## Au2CuInSn in P3m1, -3% biaxial strain in the (11-20) plane
CHGNet 0.3.0 (machine-learned potential) results
ΔE vs. the undeformed cell: -15.65 meV/atom
mean in-plane normal stress in the tension-positive convention: -0.847 GPa

## alumina in R3m
PW91 results
remark: without LO-TO splitting
highest optical phonon frequency at Γ: 828 cm-1
experimental value: Al2O3 (corundum, R-3c): highest zone-centre phonon = 751 cm⁻¹ (ceramic, Raman backscattering)

## TaSbO5 in Pmma
vdW-DF-cx results
remark: without LO-TO splitting
highest optical phonon frequency at Γ: 944 cm-1

## Ba2BiSbO6 in R-3, +1.6% biaxial strain in the (10-10) plane, other dimensions held
DFT (PBEsol) results
remark: without LO-TO splitting
highest optical phonon frequency at Γ: 626 cm-1

## Y₄As₂Te₃ in P4̄3m
DFT (PBE) results
volume per atom: 38.2 Å3/atom

## K₂AgSb in Cmcm
DFT (PBE) results
remark: without LO-TO splitting
highest optical phonon frequency at Γ: 184 cm-1

## ordered NiGe₀.₃₇₅Si₀.₆₂₅ in Cm
DFT (r2SCAN) results
average DOS within approximately ±0.4 eV of the Fermi level: 0.268 states/eV per atom

## Ti3MoRuCo in P4mm
MACE-MPA-0 (machine-learned potential) results
remark: without LO-TO splitting
highest optical phonon frequency at Γ: 293 cm-1